First-principles data

Sr2OI3 (space group C2/m, No. 12)
functional: r2SCAN+rVV10
V/N: 34.9 Å^3/atom

LuCuMgTe3 (space group R3m, No. 160)
functional: r²SCAN
V/N: 27.5 Å^3/atom

LiHS (space group Fdd2)
functional: r²SCAN
V/N: 16.2 Å^3/atom
expt.: LiHS (Ama2): volume = 15.90 Å³/atom (diffraction)

TiVF6 (space group P4/mcc, No. 124)
functional: r2SCAN+rVV10
V/N: 14.1 Å^3/atom

potassium palladium(II) chloride (space group P4/mmm, No. 123)
functional: PBE
V/N: 31.0 Å^3/atom
expt.: volume = 28.77 Å³/atom (diffraction)

Li2CoMnS4 (space group I-4)
functional: r²SCAN
V/N: 19.5 Å^3/atom

MnCoIrSi (space group F-43m, No. 216)
functional: r²SCAN
V/N: 12.4 Å^3/atom

NaFePdF6 (space group R3)
functional: r2SCAN+U
V/N: 14.0 Å^3/atom

EuIrSn2 (space group Cmcm, No. 63)
functional: LDA
V/N: 21.7 Å^3/atom

CmBO3 (space group P2_1/m, No. 11)
functional: r²SCAN
V/N: 12.1 Å^3/atom

Li2VO2F (space group P-3m1)
functional: r2SCAN+U
V/N: 8.7 Å^3/atom

EuOs4B4 (space group P42/n)
functional: PBE
V/N: 12.9 Å^3/atom